First-principles data

Q: What does optB88-vdW give for SrZn2As2 (space group P-3m1)?
A: The computed band-gap energy is 0.3 eV.

Q: What does PBEsol give for YSc2In2N5 (space group I4mm)?
A: The elastic stiffness c13 is 123.1 GPa, the elastic stiffness c33 is 294.7 GPa, the elastic stiffness c44 is 122.3 GPa and the Poisson's ratio (Voigt–Reuss–Hill average) is 0.241.

Task: estimate the PBE result for the neutral germanium vacancy in ilmenite-type ZnGeO3 (space group R-3) (supercell of 40 atoms).
Answer: computed maximum bandgap in the neighbourhood of the Fermi energy 1.703 eV and computed energy gap between occupied and unoccupied states 0.000 eV

Q: What does r2SCAN+D4 give for Al2SeS (space group P63mc)?
A: The hole effective mass (harmonic mean over directions) is 0.533 m_e.

Task: estimate the PBEsol result for rocksalt TiN.
Answer: density of electronic states g(E) within roughly 0.2 eV on either side of the Fermi level 0.403 states/eV per atom and avg. Fermi velocity vF 7.322 10⁵ m/s

Q: What does r2SCAN+D3(BJ) give for a two-dimensional (2D) nanosheet of Zr2SSe3 (space group Cm) (1 monolayer)?
A: The mean nearest-neighbor separation is 2.626 Å, the distance between the outermost atomic planes is 3.172 Å, the unit-cell edge length a is 3.769 Å and the length of lattice vector b is 6.514 Å.

Q: What does PBE give for Mg3ZnSe4 (space group Cm)?
A: The average volume per atom is 26 A^3/atom.

Task: estimate the PBEsol result for a (110)-oriented MgZnO2 surface (space group P4/mmm) (d_slab = 10.6 Å).
Answer: mean nearest-neighbor separation 2.111 Å, separation of the film's two opposite outermost atomic planes 8.610 Å and shortest interatomic distance 2.092 Å

Task: estimate the r2SCAN result for a sheet of InB2N3 (space group R-3c) (3 layers).
Answer: conduction band minimum below the vacuum level 3.1 eV

Q: What does revPBE give for a (11-20)-oriented ZnZrO3 surface (space group R3c) (d_slab = 5.3 Å)?
A: The conduction band minimum below the vacuum level is 2.9 eV.

Q: What does PBEsol give for germanium replacing nitrogen in willemite-II Si3N4 (space group I-43d) (1/16 substitution)?
A: The unit-cell edge length a is 6.594 Å, the mean distance between the dopant and its 3 nearest neighbours is 2.162 Å and the ΔV_atom/V_atom is 6.382 %.

Q: What does LDA give for LaOH (space group P4/nmm)?
A: The computed maximum bandgap in the neighbourhood of the Fermi energy is 1.933 eV and the computed energy gap between occupied and unoccupied states is 1.933 eV.

Task: estimate the PBE result for a (11-20)-oriented Al2NP surface (space group P3m1) (d_slab = 5.2 Å) (remark: doubtful: it includes the strain energy of another functional's geometry).
Answer: γ_surf 0.7 J m⁻²

Q: What does revPBE+D3(BJ) give for the (110) surface of KNaGeF6 (space group F-43m) (8.8 Å film)?
A: The ionisation energy is 8.3 eV.

Q: What does PET-MAD-S 1.6 (machine-learned potential) give for Hg5Se2Te3 (space group R3m)?
A: The elastic stiffness c44 is 9.59 GPa.

Task: estimate the PBE+D3(BJ) result for Sn2Mo2S7Se (space group P3m1).
Answer: density of electronic states g(E) within roughly 0.4 eV on either side of the Fermi level 0.187 states/eV per atom

Task: estimate the r2SCAN result for Cd3SeS2 (space group Imm2).
Answer: hole effective mass (harmonic mean over directions) 0.325 m_e, highest zone-center phonon frequency of the computed cell 283.4 cm^-1 and E_mix (ref. CdSe and CdS, both F-43m) 3.186 meV/atom

Task: estimate the LDA result for a (0001)-oriented epsilon-Fe3Ge surface (d_slab = 4.2 Å).
Answer: magnetic moment 1.5 Bohr magnetons per atom

Task: estimate the PBEsol result for nitrogen replacing oxygen (site 1 of 2) in BaEuTi2O6 (space group P4/mmm) (dopant: N, 16.7%).
Answer: unit-cell edge length a 5.640 Å, c-axis lattice parameter 3.873 Å, mean distance between the dopant and its 2 nearest neighbours 1.933 Å and ΔV_atom/V_atom 1.391 %

Q: What does PBEsol give for B1 ZrN?
A: The density of electronic states g(E) within roughly 0.4 eV on either side of the Fermi level is 0.324 states/eV per atom.

Task: estimate the PBE0@PBE result for a two-dimensional (2D) nanosheet of AgSbBr4 (space group P2/m) (2-layer).
Answer: conduction band minimum below the vacuum level 4.1 eV

Q: What does MACE-MPA-0 (machine-learned potential) give for a neutral aluminum-on-indium antisite defect in InGa2AlO6 (space group R3) (40 atoms per supercell, pure elements as reference)?
A: The defect formation energy is -3.2 eV.

Task: estimate the PBE result for MgScB4 (space group Immm).
Answer: computed band-gap energy 0.0 eV

Task: estimate the PBEsol result for the neutral hafnium vacancy in HfSiO4 (space group F-43m) (supercell of 24 atoms).
Answer: net spin magnetic moment per cell 4 Bohr magnetons and largest atomic spin magnetic moment 0.607 Bohr magnetons

Q: What does rev-vdW-DF2 give for a neutral selenium-on-sulfur antisite defect (next to 2 Pd and 1 S) in PtPdSe2S2 (space group P-1) (24 atoms per supercell, pure elements as reference)?
A: The defect formation energy is 0.2 eV.

Task: estimate the PBE result for scheelite-type SrMoO4 (space group I41/a).
Answer: unit-cell edge length a 5.463 Å, c-axis lattice parameter 12.19 Å, calculated density 4.518 g/cc, mean nearest-neighbor separation 1.923 Å and shortest interatomic distance 1.784 Å
Experimentally, it has a = 5.4 Å (powder XRD) and a density of 4.662 g/cm³ (298 K).

Q: What does WC give for a (0001) film of Gd2O3 (about 12 Å thick, with Se for the outermost O)?
A: The largest atomic spin magnetic moment is 6.881 Bohr magnetons.

Task: estimate the PBEsol result for a (10-10)-oriented film of Sc2GaN3 (parent-cubic {211} orientation, thickness of about 8 Å, with replacement of the outermost scandium by aluminum).
Answer: computed direct band gap 0.747 eV

Q: What does PBEsol give for the (10-10) surface of NiAs-type MgTe (space group P63/mmc) (10.9 Å film)?
A: The conduction band minimum below the vacuum level is 4.3 eV.

Task: estimate the PBE result for the (001) surface of galena (PbS) (space group Fm-3m) (15.0 Å film).
Answer: mean nearest-neighbor separation 2.854 Å, separation of the film's two opposite outermost atomic planes 11.79 Å and shortest interatomic distance 2.810 Å

Task: estimate the GFN1-xTB (tight binding) result for HfZr3Se4S4 (space group C2).
Answer: E_mix (ref. HfZr3S8 and HfZr3Se8, both C222) -11.21 meV/atom

Task: estimate the LDA result for cadmium replacing gallium in In2GaAlAs4 (space group Pmm2) (1/4 substitution) (remark: doubtful).
Answer: substitutional energy 0.9 eV